DFT-PBE gives Zr3Si3N8 (R3) (+1% uniaxial strain along [0001]) an average volume per atom of 12.1 A^3/atom.
DFT-PBE predicts that TiHfN (Pmn21) has an average volume per atom of 14.0 A^3/atom.
PBE+D4 gives wurtzite InP (P63mc) an average volume per atom of 25.8 A^3/atom. Experimentally, InP (F-43m) has a volume of 25.41 Å³/atom (diffraction).
PET-OMat-S (machine-learned potential) predicts that In2AsSb (C222) has an average volume per atom of 26.0 A^3/atom.
DFT (LDA) gives AlSb (aluminium antimonide) (F-43m) an average volume per atom of 28.4 A^3/atom. In experiments on AlSb (F-43m), the volume is 28.86 Å³/atom (diffraction).
PET-OMAD-S (machine-learned potential) predicts that MoWP2As2 (Cm) (+1% biaxial strain in the (100) plane) has an average volume per atom of 15.8 A^3/atom.
DFT-PBE gives Al2GaRu2Pt (Cmmm) (at 10 GPa) an average volume per atom of 13.3 A^3/atom.
DFT-PBEsol gives K2PbO2 (potassium plumbite) (Immm) an average volume per atom of 22.4 A^3/atom.
DFT-PBE predicts that NaInO2 (sodium indate) (R-3m) (+1.6% biaxial strain in the (0001) plane) has an average volume per atom of 13.2 A^3/atom.
DFT-PBE gives Ti4CoSn2 (I4/mcm) an average volume per atom of 18.7 A^3/atom.
DFT-PBEsol predicts that NiAs-type titanium monosulphide (+3% uniaxial strain along [11-20]) has an average volume per atom of 14.5 A^3/atom. When unstrained TiS (P63/mmc) is measured, the volume is 15.18 Å³/atom (diffraction).
DFT-PBEsol gives SrAl2ZrO6 (I-42m) an average volume per atom of 10.2 A^3/atom.
DFT (LDA) predicts that NiPS3 (C2/m) has an average volume per atom of 17.0 A^3/atom.
DFT-PBE gives Cd4SeTe3 (P3m1) (+2% biaxial strain in the (0001) plane) an average volume per atom of 36.0 A^3/atom.
DFT-PBE gives MoHfNa2O6 (R3) an average volume per atom of 12.3 A^3/atom.
DFT-PBEsol predicts that In3Au (Immm) has an average volume per atom of 24.0 A^3/atom.